trilithium tantalate (C2/m, no. 12)
functional: r2SCAN
remark: without LO-TO splitting
maximum zone-center phonon frequency (no LO-TO splitting): 761 1/cm

BaAl2SiS6 (P1, no. 1)
functional: r2SCAN
remark: without LO-TO splitting
maximum zone-center phonon frequency (no LO-TO splitting): 542 1/cm

Ba3Ga2O6 (I4/mmm, no. 139)
functional: r2SCAN
remark: without LO-TO splitting
maximum zone-center phonon frequency (no LO-TO splitting): 599 1/cm

Gd2SCl4 (C2/c, no. 15)
functional: r2SCAN
remark: without LO-TO splitting
maximum zone-center phonon frequency (no LO-TO splitting): 305 1/cm

hafnium metal (P63/mmc, no. 194)
functional: r2SCAN
remark: without LO-TO splitting
maximum zone-center phonon frequency (no LO-TO splitting): 111 1/cm

Sr2CuO2Cl (R-3m, no. 166)
functional: r2SCAN
remark: without LO-TO splitting
maximum zone-center phonon frequency (no LO-TO splitting): 647 1/cm

Sc2AsTe (P63/mmc, no. 194)
functional: r2SCAN
remark: without LO-TO splitting
maximum zone-center phonon frequency (no LO-TO splitting): 263 1/cm

YSbF8 (P21/m, no. 11)
functional: r2SCAN
remark: without LO-TO splitting
maximum zone-center phonon frequency (no LO-TO splitting): 697 1/cm

copper iron tin sulphide (P-42m, no. 111)
functional: r2SCAN+U
remark: without LO-TO splitting
maximum zone-center phonon frequency (no LO-TO splitting): 329 1/cm
observed: Cu2FeSnS4 (I-42m): highest zone-centre phonon = 350 cm⁻¹ (nanostructure, 295 K, far-infrared reflectivity)

magnesium metaborate (C2/c, no. 15)
functional: r2SCAN
remark: without LO-TO splitting
maximum zone-center phonon frequency (no LO-TO splitting): 1144 1/cm

orthorhombic yttrium indate
functional: r2SCAN
remark: without LO-TO splitting
maximum zone-center phonon frequency (no LO-TO splitting): 630 1/cm
observed: YInO3 (P63cm): highest zone-centre phonon = 611 cm⁻¹ (powder, 295 K, Raman)

strontium dioxide (Pnma, no. 62)
functional: r2SCAN
remark: has imaginary modes; without LO-TO splitting
maximum zone-center phonon frequency (no LO-TO splitting): 884 1/cm
observed: SrO2 (I4/mmm): highest zone-centre phonon = 865 cm⁻¹ (powder, Raman)